{"compound": "beta-FeSe", "space_group": "P4/nmm", "measured": "formation enthalpy = -69 kJ/mol (298 K)", "method": "r2SCAN", "energy of formation [eV per atom]": -0.41}
{"compound": "NdPt2", "space_group": "Fd-3m", "measured": "formation enthalpy = -293.8 kJ/mol (powder, direct synthesis calorimetry)", "method": "rVV10", "energy of formation [eV per atom]": -1.03}
{"compound": "intermetallic YCu2", "space_group": "Imma", "method": "r2SCAN", "energy of formation [eV per atom]": -0.25}
{"compound": "lanthanum nickel boride (LaNi12B6)", "space_group": "Cmc2_1", "method": "AM05", "energy of formation [eV per atom]": -0.45}